{"formula": "rhombohedral K2RuCl3Br3", "sg": "R3m, No. 160", "case": "+2% biaxial strain parallel to (0001)", "xc": "GGA-PBE", "atomic volume [A^3/atom]": 30.7}
{"formula": "orthorhombic Mg2ScTaO6", "sg": "Pmm2, No. 25", "xc": "GGA-PBEsol", "remark": "doubtful: it includes the strain energy of another functional's geometry", "formation energy [eV/atom]": -2.74}
{"formula": "Cs2SnI6 double perovskite", "case": "(110)-plane biaxial strain: +1%, cell clamped out of plane", "xc": "PBE+D3", "lowest zone-center optical phonon frequency (negative if imaginary) [cm⁻¹]": 12.30}
{"formula": "TaHfC2", "sg": "C2/m", "xc": "GGA-PBE", "atomic volume [A^3/atom]": 11.8}
{"formula": "Si3Ge5", "sg": "P-43m", "case": "+1% biaxial strain in the (001) plane", "xc": "GGA-PBE", "atomic volume [A^3/atom]": 22.8}
{"formula": "rhombohedral GaAlO3", "sg": "R32, No. 155", "xc": "GGA-PBE", "lattice constant a [Å]": 4.941, "c [Å]": 13.37, "theoretical density [g/cm^3]": 5.101, "⟨d_NN⟩ [Å]": 1.914}
{"formula": "monoclinic ZrSiC2", "sg": "Pm, No. 6", "xc": "PET-OMat-S (machine-learned potential)", "bulk elastic modulus [GPa]": 177}
{"formula": "tetragonal Pb2SbF", "sg": "P4/mmm, No. 123", "case": "fixed Ba2SbF cell", "xc": "RPBE", "average DOS within approximately ±0.2 eV of the Fermi level [states/eV per atom]": 0.256, "mean Fermi speed [10⁵ m/s]": 3.706, "Voigt–Reuss–Hill shear modulus [GPa]": 8.02, "Hill-averaged Young's modulus [GPa]": 20.26, "C11 [GPa]": 24.52, "C12 [GPa]": 20.17}
{"formula": "tetragonal Ba2SnPbO6", "sg": "I4/m, No. 87", "xc": "HSE", "calculated band gap [eV]": 1.34}
{"formula": "cubic AlAs", "sg": "Pa-3, No. 205", "xc": "GGA-PBEsol", "C44 [GPa]": 44.04}
{"formula": "ordered InTe0.5Se0.5", "case": "two-dimensional structure, in-plane strain: +2%, biaxial", "xc": "GGA-PBE", "lowest zone-center optical phonon frequency (negative if imaginary) [cm⁻¹]": 29.83}
{"formula": "β-Sn", "sg": "I41/amd, No. 141", "xc": "r²SCAN", "average DOS within approximately ±0.2 eV of the Fermi level [states/eV per atom]": 0.444, "mean Fermi speed [10⁵ m/s]": 13.30}
{"formula": "ScAlO3", "sg": "P4/mbm", "measured": "ScAlO3 (Pnma): volume = 9.30 Å³/atom (293 K, diffraction)", "xc": "PW91", "atomic volume [A^3/atom]": 9.6}
{"formula": "rhombohedral Bi", "case": "+0.75% biaxial strain parallel to (0001)", "xc": "GGA-PBEsol", "lowest zone-center optical phonon frequency (negative if imaginary) [cm⁻¹]": 62.49}
{"formula": "demicheleite-(Br) (BiSBr)", "xc": "PBE+D3(BJ)", "longest Bi–X distance (X = first-shell neighbor) [Å]": 3.046}
{"formula": "wurtzite GaN", "sg": "P63mc", "case": "-0.75% biaxial strain in the (0001) plane", "measured": "unstrained GaN (hexagonal, P63mc): hole mass = 0.6 m_e (298 K)", "xc": "GGA-PBE", "directional harmonic mean hole mass ⟨1/m_h*⟩⁻¹ [mₑ]": 0.418, "strain energy [meV/atom]": 1.700, "mean biaxial stress (tension positive) [GPa]": -3.095}